DFT results

| compound | symmetry | case | method | remark | result | observed |
|---|---|---|---|---|---|---|
| rock-salt HfN | - | - | DFT-LDA | - | elastic stiffness coefficient c44 130.7 GPa; Poisson's ratio (Voigt–Reuss–Hill average) 0.256; vL (polycrystal) 6.197 km s⁻¹; polycrystalline transverse sound velocity 3.550 km s⁻¹; ΘD (elastic) 525.6 K | C44 = 150 GPa (295 K, neutron scattering), Poisson's ratio = 0.25 (cubic), Debye temperature = 291 K (NaCl type, 298 K, diffraction, X-ray Debye-Waller factors) |
| LaNdBi2 | R-3m | -1.5% biaxial strain in the (0001) plane | GGA-PBE | doubtful | density of states N(E) averaged over approximately EF ± 0.2 eV 0.747 states/eV per atom; spin polarization near the Fermi level 64.29 % | - |
| hexagonal MgLaGa | P6̄2m | - | GGA-PBEsol | - | ΔEf -0.48 eV per atom | - |
| tetragonal MnFePt₆ | P4/mmm | - | AM05 | - | density of states N(E) averaged over approximately EF ± 0.2 eV 0.840 states/eV per atom; spin polarization near the Fermi level 2.62 %; highest spin magnetic moment among all atomic sites 3.756 μ_B | - |
| rhombohedral ordered ZnSe₀.₅Te₀.₅ | R3m | - | MACE-MPA-0 (machine-learned potential) | - | B0 49 GPa | - |
| monoclinic ordered Sn₀.₅Si₀.₅O₂ | C2 | +3% (100) biaxial strain | GGA-PBE | - | calculated direct band gap 2.754 eV | - |
| rhombohedral LiBiO₃ | R3̄c | lattice parameters set to LiNbO₃ values | DFT-LDA | - | calculated direct band gap 0.923 eV | unstrained LiBiO3 (Pccn): optical gap = 1.8 eV (diffuse reflectance) |
| rhombohedral NaBiO₂ | R3̄m | - | GGA-PBEsol | - | CBM effective mass 0.34 m₀ | - |
| HfWN2 | P-6 | - | r2SCAN meta-GGA | - | average volume per atom 11.5 A^3/atom | - |
| Sc2GaAlO6 | R3 | - | GGA-PBE | - | average volume per atom 10.7 A^3/atom | - |
| trigonal SnSi₂ | P3̄m1 | - | LAK | - | calculated direct band gap 0.489 eV | - |
| rhombohedral Li₂NbBiO₆ | R3̄ | -2% (112̄0) biaxial strain | GGA-PBEsol | - | strain-induced change in total energy 7.556 meV per atom; ⟨σ∥⟩ (tension positive) -5.534 GPa | - |
| orthorhombic TiO₂ | Pnma | -1.5% (001) biaxial strain | GGA-PBEsol | - | lattice parameter a 5.840 angstrom; cell length b 3.672 angstrom; c 9.169 angstrom; D_calc 2.697 g cm⁻³; ⟨dNN⟩ 1.818 angstrom; minimum first-shell distance around Ti 1.764 angstrom | unstrained TiO2 (phase not stated): density = 4.24 g/cm³ (ceramic, true density) |
| trigonal Al₆NP₃Sb₂ | P3m1 | - | DFT-LDA | - | density of states N(E) averaged over approximately EF ± 0.4 eV 0.093 states/eV per atom | - |
| rhombohedral ErVC₂ | R3̄m | - | SevenNet-0 (machine-learned potential) | without LO-TO splitting | highest-frequency Γ mode without LO–TO splitting 634 cm^-1 | - |
| NaCl-type AgF | - | - | AM05 | doubtful | density of states N(E) averaged over approximately EF ± 0.2 eV 0.192 states/eV per atom | - |
| tetragonal CaIr₂As₂ | I4/mmm | - | PET-OMat-S (machine-learned potential) | - | elastic stiffness coefficient c11 177.0 GPa; elastic stiffness coefficient c12 87.72 GPa; elastic stiffness coefficient c13 55.23 GPa; elastic stiffness coefficient c33 78.86 GPa; elastic stiffness coefficient c44 -24.30 GPa | - |
| hexagonal CaH₂ | - | - | GGA-PBE | - | relative energy vs. the Pnma polymorph 56.36 meV per atom | - |
| tetragonal Ca₆N₂PAs | P4/mmm | - | PET-OMat-S (machine-learned potential) | - | average volume per atom 21.4 A^3/atom | - |
| Au2Pt | P63/mmc | - | r2SCAN meta-GGA | doubtful: it includes the strain energy of another functional's geometry | ΔEf 0.14 eV per atom | - |
| orthorhombic MnTiO₂Br₂ | Pmm2 | lattice parameters set to MnZrO₂Br₂ values | vdW-DF-cx | - | highest spin magnetic moment among all atomic sites 4.267 μ_B | - |
| PbSi2N4 | P21/m | - | GGA-PBEsol | - | average volume per atom 13.0 A^3/atom | - |
| ReO3-type WO₃ | - | - | r2SCAN meta-GGA | - | calculated bandgap 0.58 eV | WO3 (P21/c): band gap = 2.76 eV |
| orthorhombic ordered Zr₀.₇₅Hf₀.₂₅O₂ | Pmmm | - | DFT-LDA | - | calculated bandgap 3.22 eV | - |